Computed values

1. ZrNi2P2 (P-3m1): DFT (PBEsol) K0 176 GPa
2. TiTaRu4Al2 (P4/mmm): PET-OMAD-S (machine-learned potential) K0 218 GPa
3. MgBeSe2 (I-42d): DFT (PBEsol) K0 61 GPa
4. MnZnSn (P4/nmm): hybrid DFT (HSE06) (remark: not the ground state) K0 59 GPa
5. Zr6CO2 (P-31m): MACE-MPA-0 (machine-learned potential) K0 164 GPa
6. Cu3VS2Te2 (Cmm2): DFT (PBEsol) K0 44 GPa
7. Zr2InC (R3m): DFT (PBEsol) K0 127 GPa [experiment: Zr2InC (MAX phase, P63/mmc): bulk modulus = 127 GPa]
8. NaBa2SbO (P4/mmm): DFT (PBEsol) K0 43 GPa
9. MoNi2Al (P4/mmm): DFT (r2SCAN) K0 214 GPa
10. CaBe2P2 (P-3m1): DFT (PBEsol) K0 86 GPa
11. GaN (P42/mnm): DFT (r2SCAN) K0 185 GPa [experiment: GaN (wurtzite, P63mc): bulk modulus = 210 GPa (300 K, adiabatic, from the measured elastic constants)]
12. In4AlP2N3 (Imm2): DFT (PBEsol) K0 106 GPa
13. RbAg2Cl3 (Immm): DFT (PBEsol) K0 28 GPa
14. HfGeO4 (Cmmm): DFT (PBEsol) K0 228 GPa [experiment: HfGeO4 (I41/a): bulk modulus = 242 GPa (high-pressure angle-dispersive powder X-ray diffraction)]
15. Ti6InGe (P-6m2): DFT (PBEsol) K0 127 GPa
16. Ga2Te2Se (I41md): PET-OMat-S (machine-learned potential) (remark: doubtful: the cell is unstable against strain in DFT) K0 20 GPa [experiment: Ga2Te2Se (defect zincblende, aperiodic 2D vacancy structures, F-43m): bulk modulus = 38 GPa (powder, 300 K, high-pressure X-ray diffraction in diamond anvil cell)]
17. YGa2AlN4 (I-4): PET-MAD-S 1.6+D3(BJ) (machine-learned potential) K0 171 GPa
18. NbVMo2 (F-43m): hybrid DFT (HSE06) K0 243 GPa
19. Cd2Zn3Te5 (I-4m2): SOGGA K0 48 GPa
20. Sr2NiZnN (P4/mmm): DFT (PBEsol) K0 63 GPa
21. Ta2NbWAg2 (Cmmm): DFT (PBEsol) K0 185 GPa
22. Hf2TaNbC4 (I4/mmm): PET-OMat-S (machine-learned potential) K0 264 GPa
23. MgZn5Te6 (Pmm2): PET-OMAD-S+D3(BJ) (machine-learned potential) K0 51 GPa
24. Hf3S3Se2Te (P3m1): rVV10 K0 36 GPa
25. MoNiAl2 (Fm-3m): MACE-MPA-0 (machine-learned potential) K0 168 GPa
26. InAl3P2Sb2 (C2): MACE-MPA-0 (machine-learned potential) K0 66 GPa
27. Ti4W3Al (Pmmm): MACE-MPA-0 (machine-learned potential) K0 149 GPa
28. NaSr2InI6 (R3): MACE-MPA-0 (machine-learned potential) K0 14 GPa
29. RbH2SeI (Pmma): DFT (PBEsol) K0 7 GPa
30. TlGaSSe (P63mc): PET-MAD-S 1.6+D3(BJ) (machine-learned potential) K0 30 GPa
31. Pd7Zn (Fm-3m): PET-OMAD-S (machine-learned potential) K0 183 GPa
32. Li3AsO4 (I-42m): GAM K0 63 GPa